First-principles data

[revPBE] β-brass (CuZn) (Pm3̄m, No. 221): volume = 13 Å³/atom; vs measured: volume 12.77 Å³/atom (diffraction)
[r2SCAN meta-GGA] HfWCN (P3m1): volume = 11 Å³/atom